[HSE06 hybrid DFT] LaYS3 in P21/m: calculated direct gap E_g^dir = 1.54 eV [experimental value: band gap = 2.0 eV (at an unstated temperature)]
[HSE06 hybrid DFT] CrAl3Zn2O8 in R-3m: ΔE_f = -2.6 eV/atom